- GaAl2P2As [I-4m2]: PET-OMat-S+D3(BJ) (machine-learned potential) C44 58.29 GPa, Voigt-Reuss-Hill Poisson ratio ν_VRH 0.265, empirically estimated Vickers hardness 6.802 GPa, polycrystalline longitudinal elastic wave velocity vl 6.406 km/s, polycrystalline transverse sound velocity 3.625 km/s, Debye temperature ΘD from the average sound velocity 434.8 K
- zircon-type ScPO4 [I41/amd]: PET-OMAD-S (machine-learned potential) C44 96.37 GPa, Voigt-Reuss-Hill Poisson ratio ν_VRH 0.275, polycrystalline longitudinal elastic wave velocity vl 8.532 km/s, polycrystalline transverse sound velocity 4.756 km/s, Debye temperature ΘD from the average sound velocity 720.8 K
- sphalerite-type cadmium(II) telluride: PBEsol C44 19.70 GPa, Voigt-Reuss-Hill Poisson ratio ν_VRH 0.349, polycrystalline longitudinal elastic wave velocity vl 3.232 km/s, polycrystalline transverse sound velocity 1.558 km/s, Debye temperature ΘD from the average sound velocity 160.4 K; vs expt.: C44 19.6 GPa (zinc blende), Poisson's ratio 0.41 (zincblende), longitudinal speed of sound 3.4 km/s (zincblende, 300 K), transverse speed of sound 1.7 km/s (zincblende, 300 K), Debye temperature 158 K
- NaCl-type yttrium monosulphide: PBE C44 22.70 GPa, Voigt-Reuss-Hill Poisson ratio ν_VRH 0.300, polycrystalline longitudinal elastic wave velocity vl 5.712 km/s, polycrystalline transverse sound velocity 3.051 km/s, Debye temperature ΘD from the average sound velocity 367.9 K; vs expt.: C44 30 GPa, Poisson's ratio 0.284 (NaCl type, polycrystal), longitudinal speed of sound 5.794 km/s (single crystal, isotropic average of ultrasonic single-crystal elastic constants), transverse speed of sound 3.181 km/s (single crystal, isotropic average of ultrasonic single-crystal elastic constants), Debye temperature 387 K (NaCl structure, from elastic constants)
- InScN2 (indium scandium nitride) [R3m]: PET-OMAD-S (machine-learned potential) C44 34.19 GPa, Voigt-Reuss-Hill Poisson ratio ν_VRH 0.351, polycrystalline longitudinal elastic wave velocity vl 6.113 km/s, polycrystalline transverse sound velocity 2.929 km/s, Debye temperature ΘD from the average sound velocity 399.2 K
- AuGa2 [Fm-3m]: PBEsol C44 26.47 GPa, Voigt-Reuss-Hill Poisson ratio ν_VRH 0.398, polycrystalline longitudinal elastic wave velocity vl 3.367 km/s, polycrystalline transverse sound velocity 1.384 km/s, Debye temperature ΘD from the average sound velocity 175.6 K; vs expt.: Debye temperature 140 K (from 197Au recoil-free fraction, Mössbauer recoil-free fraction)
- CsCl-type CaPd: optB86b-vdW C44 29.99 GPa, Drude plasma energy ħω_p averaged over directions 4.636 eV, (ρλ)_avg over directions 17.02 10⁻¹⁶ Ω m², Voigt-Reuss-Hill Poisson ratio ν_VRH 0.339, polycrystalline longitudinal elastic wave velocity vl 4.001 km/s, polycrystalline transverse sound velocity 1.975 km/s
- w-BN [P63mc]: PET-OMAD-S (machine-learned potential) C44 313.9 GPa, Voigt-Reuss-Hill Poisson ratio ν_VRH 0.129, empirically estimated Vickers hardness 54.45 GPa, polycrystalline longitudinal elastic wave velocity vl 15.53 km/s, polycrystalline transverse sound velocity 10.14 km/s, Debye temperature ΘD from the average sound velocity 1834 K; vs expt.: Knoop hardness 3400 kgf/mm² (wurtzite), longitudinal speed of sound 16000 m/s (wurtzite, orientational average, inelastic X-ray scattering), transverse speed of sound 11450 m/s (wurtzite, orientational average, inelastic X-ray scattering), Debye temperature 1400 K (wurtzite, 300 K); BN (cubic, F-43m): Poisson's ratio 0.121 (298 K, isotropic aggregate average from single-crystal elastic constants)
- Heusler InCu2Ti [Fm-3m]: LDA C44 96.43 GPa, Voigt-Reuss-Hill Poisson ratio ν_VRH 0.336, polycrystalline longitudinal elastic wave velocity vl 5.128 km/s, polycrystalline transverse sound velocity 2.550 km/s, Debye temperature ΘD from the average sound velocity 351.9 K
- Y2ScInN4 (yttrium scandium indium nitride) [R-3m]: PET-OMat-S (machine-learned potential) C44 83.32 GPa, Voigt-Reuss-Hill Poisson ratio ν_VRH 0.253, polycrystalline longitudinal elastic wave velocity vl 6.943 km/s, polycrystalline transverse sound velocity 3.991 km/s, Debye temperature ΘD from the average sound velocity 554.5 K
- In2PAs [P3m1]: PBEsol C44 23.49 GPa, Voigt-Reuss-Hill Poisson ratio ν_VRH 0.296, empirically estimated Vickers hardness 4.290 GPa, polycrystalline longitudinal elastic wave velocity vl 4.341 km/s, polycrystalline transverse sound velocity 2.337 km/s, Debye temperature ΘD from the average sound velocity 259.6 K
- TiTa3Al2C2 (titanium tantalum aluminum carbide) [P3m1]: SevenNet-l3i5 (machine-learned potential) C44 78.36 GPa, Voigt-Reuss-Hill Poisson ratio ν_VRH 0.312, polycrystalline longitudinal elastic wave velocity vl 5.237 km/s, polycrystalline transverse sound velocity 2.735 km/s, Debye temperature ΘD from the average sound velocity 374.5 K
- NiCuAl [I4mm]: PBEsol C44 117.8 GPa, Drude plasma energy ħω_p averaged over directions 6.873 eV, intraband plasma energy for polarisation parallel to the basal plane 6.859 eV, Drude plasma energy ħω_p along the c axis 6.902 eV, (ρλ)_avg over directions 7.361 10⁻¹⁶ Ω m², basal-plane ρλ 7.176 10⁻¹⁶ Ω m²
- B1 muriate of potash, at 2 GPa: PBEsol C44 5.42 GPa, Voigt-Reuss-Hill Poisson ratio ν_VRH 0.319, polycrystalline longitudinal elastic wave velocity vl 4.438 km/s, polycrystalline transverse sound velocity 2.286 km/s, Debye temperature ΘD from the average sound velocity 251.1 K; vs expt.: KCl (Fm-3m) at ambient pressure: C44 6.3 GPa (300 K); KCl (rock salt, Fm-3m) at ambient pressure: longitudinal speed of sound 3.945 km/s (295 K, Hill average from single-crystal elastic constants, ultrasonic pulse), transverse speed of sound 2.196 km/s (single crystal, 298 K, Hill average of single-crystal elastic constants, ultrasonic pulse); KCl (rocksalt, Fm-3m) at ambient pressure: Poisson's ratio 0.29; KCl (sylvite, Fm-3m) at ambient pressure: Debye temperature 230 K
- Pt5InP [P4/mmm]: PET-OMAD-S (machine-learned potential) C44 48.50 GPa, Voigt-Reuss-Hill Poisson ratio ν_VRH 0.372, polycrystalline longitudinal elastic wave velocity vl 4.187 km/s, polycrystalline transverse sound velocity 1.891 km/s, Debye temperature ΘD from the average sound velocity 254.6 K
- rock-salt titanium(III) nitride [Fm-3m]: PBE C44 163.4 GPa, Voigt-Reuss-Hill Poisson ratio ν_VRH 0.225, polycrystalline longitudinal elastic wave velocity vl 9.925 km/s, polycrystalline transverse sound velocity 5.912 km/s, Debye temperature ΘD from the average sound velocity 914.9 K; vs expt.: C44 163 GPa (cubic), Poisson's ratio 0.25, longitudinal speed of sound 9.4 km/s (Brillouin scattering), transverse speed of sound 5.72 km/s (Brillouin scattering), Debye temperature 636 K (B1, calorimetric, computed per mole of metal atoms only, low-temperature specific heat)